DFT results

With DFT-r2SCAN, we obtain for O4SiZn2 (I-42m) (6 GPa) a mean lattice thermal conductivity at 300 K of 15.11 W/(m K), a lattice thermal conductivity across the c axis at 300 K of 12.74 W/(m K), a lattice thermal conductivity along the c axis at 300 K of 19.85 W/(m K) and a mean lattice thermal conductivity at 300 K with a single isotope of each element of 15.67 W/(m K).
Calculations on BiFTe (P63mc) with DFT-PBEsol (remark: doubtful: two programs disagree under PBEsol) yield a mean lattice thermal conductivity at 300 K of 1.764 W/(m K), a lattice thermal conductivity across the c axis at 300 K of 2.344 W/(m K) and a mean lattice thermal conductivity at 300 K with a single isotope of each element of 1.765 W/(m K).
With DFT-r2SCAN, we obtain for cubic F3KZn (ε_biax = +1.5% in the (001) plane) a mean lattice thermal conductivity at 300 K of 2.993 W/(m K), a lattice thermal conductivity across the c axis at 300 K of 2.879 W/(m K), a lattice thermal conductivity along the c axis at 300 K of 3.220 W/(m K) and a mean lattice thermal conductivity at 300 K with a single isotope of each element of 3.001 W/(m K). Experimentally, unstrained F3KZn (Pm-3m) has a thermal conductivity of 5.5 W/(m K) (295 K).
Calculations on MgTe3Zn2 (Cmc21) with PET-OMat-S (machine-learned potential) yield a mean lattice thermal conductivity at 300 K of 7.837 W/(m K) and a mean lattice thermal conductivity at 300 K with a single isotope of each element of 8.039 W/(m K).
Calculations on Al4NP3 (P-43m) with DFT-r2SCAN yield a mean lattice thermal conductivity at 300 K of 56.53 W/(m K) and a mean lattice thermal conductivity at 300 K with a single isotope of each element of 56.53 W/(m K).
With PET-OMat-S+D3(BJ) (machine-learned potential), we obtain for ZnSnSb2 (I-42d) a mean lattice thermal conductivity at 300 K of 8.970 W/(m K), a lattice thermal conductivity across the c axis at 300 K of 8.993 W/(m K), a lattice thermal conductivity along the c axis at 300 K of 8.925 W/(m K) and a mean lattice thermal conductivity at 300 K with a single isotope of each element of 9.122 W/(m K). In experiments on it, the thermal conductivity is 4.1 W/(m K) (polycrystal, 85% dense, 295 K, less the electrons' part, laser flash).
Calculations on zincite (OZn) with PET-OMat-S+D3(BJ) (machine-learned potential) yield a mean lattice thermal conductivity at 300 K of 48.95 W/(m K), a lattice thermal conductivity across the c axis at 300 K of 45.42 W/(m K), a lattice thermal conductivity along the c axis at 300 K of 56.00 W/(m K) and a mean lattice thermal conductivity at 300 K with a single isotope of each element of 54.66 W/(m K). When it is measured, the thermal conductivity is 0.6 W/(cm K), the thermal conductivity is 60 W/(m K) (wurtzite, in the basal plane) and the thermal conductivity is 54 W/(m K) (single crystal, along c, 300 K).
With PET-OMat-S (machine-learned potential), we obtain for half-Heusler RuSbV (F-43m) a mean lattice thermal conductivity at 300 K of 12.77 W/(m K) and a mean lattice thermal conductivity at 300 K with a single isotope of each element of 13.05 W/(m K).